Formula  Space group  Case  Functional  Remark  Result  expt.
palladium platinum silicide (PdPt₇Si₄)  I4̄2m  -  mBEEF  -  E_f -0.82 eV/atom  -
Ruddlesden-Popper Ba₂ZrO₄  I4/mmm  -1.5% biaxial strain in the (001) plane  rigid-ion Morse (force field)  -  lowest zone-center optical phonon frequency (negative if imaginary) 83.95 cm⁻¹  -
cobalt zirconium tantalum silicide (Co₄ZrTaSi₄)  Cmmm  -  PET-OMat-S (machine-learned potential)  -  B0 188 GPa  -
Li2O  P42/mnm  -3.6% biaxial strain in the (110) plane  PBEsol  -  strain energy 18.28 meV per atom; ⟨σ∥⟩ (tension positive) -8.589 GPa  -
VCo3Al2  P4/mmm  -  PBEsol  -  transverse acoustic velocity vT in polycrystalline form 3.633 km s⁻¹; ΘD (elastic) 536.4 K  -
molybdenum carbide (Mo₄C₃)  Cmmm  -  r2SCAN  -  D(E) averaged from about 0.2 eV below to about 0.2 eV above EF 0.405 states/eV per atom  -
cesium sodium magnesium arsenide (CsNaMg₂As₂)  P4mm  -  PBE0  -  calculated energy band gap 2.03 eV  -
Na2InGaH4  Amm2  -  r²SCAN+D4  doubtful  ⟨ε∞⟩ 6.260; zero-frequency electronic refractive index (directional average) 2.502  -
GeSiC₃  R3̄m  -  optB88-vdW  -  E_f 0.44 eV/atom  -
K₃HCl₂  P3̄m1  on the lattice of Rb3HCl2  GAM  -  total (electronic + ionic) dielectric constant 11.1  -
intermetallic Zr₂Ni₂Sn  Cmmm  +1.5% biaxial strain in the (010) plane  HSE06  -  calculated energy band gap 0.00 eV  -
nickel monoboride  Cmcm  -  r2SCAN  -  V/N 7.9 Å^3/atom  volume 8.02 Å³/atom (diffraction)
zirconium tungsten nitride (ZrW₂N₃)  R32  -  OFR2  -  D(E) averaged from about 0.4 eV below to about 0.4 eV above EF 0.360 states/eV per atom  -
intermetallic TaRuCo  P6₃/mmc  +1.5% uniaxial strain along [0001]  LDA  -  V/N 13.3 Å^3/atom  -
TaN₂F₄  P1̄  on the lattice of VN2F4  PBEsol  -  D(E) averaged from about 0.2 eV below to about 0.2 eV above EF 0.066 states/eV per atom  -
SrCa3O4  Pm-3m  -  r2SCAN  -  total (electronic + ionic) dielectric constant 18.2  -